- HfNbZr2Ti4As4 (Amm2): DFT (r2SCAN) heat of formation -0.99 eV atom⁻¹
- ordered HfSb0.5As0.25P0.25 (P-3m1): r2SCAN+D3(BJ)-ATM (remark: doubtful: it includes the strain energy of another functional's geometry) heat of formation -1.03 eV atom⁻¹
- Y2ScCu3 (P4/mmm): DFT (r2SCAN) heat of formation -0.25 eV atom⁻¹
- NbPtCu (P-6m2): DFT (LDA) (remark: doubtful: it includes the strain energy of another functional's geometry) heat of formation -0.39 eV atom⁻¹
- CaWO4 (I41/amd): r2SCAN+rVV10 heat of formation -2.84 eV atom⁻¹; vs experiment: CaWO4 (I41/a): formation enthalpy = -1645 kJ/mol, or -2.842 eV/atom (298 K, Barin's thermochemical tables)
- Ba4PBr5 (Immm): hybrid DFT (HSE06) heat of formation -2.19 eV atom⁻¹
- ordered HfVSi0.5Ge0.5 (Cmcm): DFT (LDA) (remark: doubtful: it includes the strain energy of another functional's geometry) heat of formation -0.70 eV atom⁻¹
- SrScCuSeTe2 (Cmcm): DFT (r2SCAN) heat of formation -1.43 eV atom⁻¹
- CrSnO4 (I-4m2): BEEF-vdW (remark: doubtful: it includes the strain energy of another functional's geometry) heat of formation -1.65 eV atom⁻¹
- TbAu2Si2 (I4/mmm): DFT (r2SCAN) (remark: doubtful: it includes the strain energy of another functional's geometry) heat of formation -0.60 eV atom⁻¹
- K4FeOsRu2O12 (R3m): DFT (r2SCAN) heat of formation -1.44 eV atom⁻¹
- Na2SrCoO4 (I-4): DFT-PBEsol heat of formation -1.66 eV atom⁻¹